Calculated properties

intermetallic YMgPd6 in P4/mmm, at the lattice parameters of CaMgPd6 by r2SCAN => e-ph resistivity at room temperature (I ∥ ab) 18.32 uOhm cm, phonon resistivity ρph parallel to c at room temperature 17.84 uOhm cm, electron-phonon interaction constant lambda 0.389, electron MFP at room temperature 9.179 nm
Ge3 Hf4 Si1 Zr4 in I4mm by HSE06 => mean atomic volume 19.8 A^3/atom
Ti4Ru3Al in Pmmm by PBEsol => electron-phonon resistivity at 300 K 30.2 uOhm cm
Ag2 S1 Se3 Si1 Zn1 in P1 by PBEsol (remark: doubtful) => hole eff. mass (directional harmonic avg.) 0.883 mₑ
Br1 Ca2 Cl5 Li2 in P1 by HSE06 => mean atomic volume 24.6 A^3/atom
stannic oxide (SnO2) in Pbca by PET-MAD-S 1.6 (machine-learned potential) => mean atomic volume 12.7 A^3/atom [measured: SnO2 (P42/mnm): volume = 11.92 Å³/atom (diffraction)]
Ag2 Se1 Te1 Tl2 in P-6m2 by MACE-MPA-0 (machine-learned potential) => minimum optical phonon frequency ω_min at the Γ point (imaginary modes negative) 15.84 cm^-1
bismuth oxyselenide (Bi2O2Se) in I4/mmm, under 10 GPa pressure by r2SCAN => shear modulus (VRH average) 52.78 GPa, polycrystalline Young's modulus (Hill) 139.8 GPa, c11 220.5 GPa, c12 122.0 GPa, c13 83.31 GPa [measured: Bi2O2Se (I4/mmm) at ambient pressure: Young's modulus = 59.9 GPa]
intermetallic LaAg4In2 in I4/mmm by HSE06 => electronic density of states near the Fermi level (within about 0.2 eV) 0.288 states/eV per atom
As3 Ga1 In3 P1 in Amm2 by r2SCAN (remark: without LO-TO splitting) => maximum zone-center phonon frequency (no LO-TO splitting) 299 cm^-1
aluminium monoxide (AlO) in I4/mmm by HSE06 => calculated E_gap 3.66 eV
palladium thallium fluoride (PdTl2F6) in Fm-3m by LDA => mean atomic volume 15.5 A^3/atom
intermetallic TaNb3Ru4 in Imm2 by PET-OMAD-S (machine-learned potential) => bulk elastic modulus 241 GPa
intermetallic Y3Au2Ag in P4/mmm by PET-MAD-S 1.6 (machine-learned potential) => mean atomic volume 23.5 A^3/atom
wulfenite (lead(II) molybdate) by AM05 => mean atomic volume 14.7 A^3/atom [measured: volume = 14.90 Å³/atom (diffraction)]
intermetallic Mo3Co3Al2 in R32, under 4 GPa pressure by r2SCAN => mean atomic volume 13.0 A^3/atom
Cu2 Se2 Si1 Te2 Zn1 in Fmm2, -2% [001] uniaxial strain by r2SCAN (remark: without LO-TO splitting) => maximum zone-center phonon frequency (no LO-TO splitting) 371 cm^-1
intermetallic IrCu3 in Pmmm by AM05 => formation energy 0.14 eV atom⁻¹
BaMgAl3 in I-4m2, +2% uniaxial strain along [100] by SevenNet-l3i5 (machine-learned potential) => mean atomic volume 25.4 A^3/atom
niobium molybdenum oxide (Nb2MoO8) in Cmm2 by PBEsol => me* 1.24 mₑ
intermetallic Mg4Rh3Ir in R-3m by optB88-vdW => electronic density of states near the Fermi level (within about 0.2 eV) 0.711 states/eV per atom
Ca2 Mg1 N1 P1 in P4/mmm by PBEsol => formation energy -1.01 eV atom⁻¹
YFe2Al2C in P4/mmm by HSE06 => calculated E_gap 0.00 eV
tantalum niobium antimonide (TaNbSb2) in Pmm2 by r2SCAN+SOC => electronic density of states near the Fermi level (within about 0.2 eV) 0.224 states/eV per atom